hexagonal InNi₂ (#194) was studied in LDA, where its atomic volume equals 13.1 Å3/atom. When it is measured, the volume is 12.97 Å³/atom (diffraction).

Within PBE, NbSi (#65) is found to have an atomic volume of 15.9 Å3/atom.

Within PBEsol, NaCl-type HNa is found to have an atomic volume of 13.7 Å3/atom. Measurements on HNa (Fm-3m) find a volume of 14.53 Å³/atom (diffraction).

Within MACE-MPA-0 (machine-learned potential), PbSiC2 (P3m1) is found to have an atomic volume of 14.5 Å3/atom.

PdSb₂Sn (#160) was studied in PBEsol, where its atomic volume equals 29.9 Å3/atom.

Cu₅Mn₂Nb₈ (#136) was studied in PBE, where its atomic volume equals 15.7 Å3/atom.

Within PBE, NaO₄Tc (#88) (at 3 gigapascals) is found to have an atomic volume of 13.5 Å3/atom.

Within PBE, As₂LaNi₂ (#129) (biaxial ε_∥ = -1.2%, (001) plane) is found to have an atomic volume of 17.1 Å3/atom.

FeO₄V (#65) was studied in LDA, where its atomic volume equals 8.9 Å3/atom. Experiment gives FeO4V (Cmcm) a volume of 11.86 Å³/atom (diffraction).

Within PBE, ordered K₀.₅Li₀.₅TaO₃ (#25) is found to have an atomic volume of 12.7 Å3/atom.

C₂NbSb (#186) (at 1 gigapascals) was studied in PET-OMAD-S+D3(BJ) (machine-learned potential), where its atomic volume equals 16.6 Å3/atom.

LaLiO₉Sn₃Sr (#156) was studied in SevenNet-0 (machine-learned potential), where its atomic volume equals 13.7 Å3/atom.

Within PET-OMat-S+D3(BJ) (machine-learned potential), SnSi7C8 (R3m) (+0.5% biaxial strain in the (0001) plane) is found to have an atomic volume of 11.0 Å3/atom.

ZrAlC2 (P4/mmm) was studied in PBE, where its atomic volume equals 11.8 Å3/atom.

HfN₂W (#187) was studied in LDA, where its atomic volume equals 10.6 Å3/atom.

Within PBE, ordered InP₀.₂₅As₀.₅Sb₀.₂₅ (#160) (biaxial ε_∥ = -0.75%, (0001) plane) is found to have an atomic volume of 30.1 Å3/atom.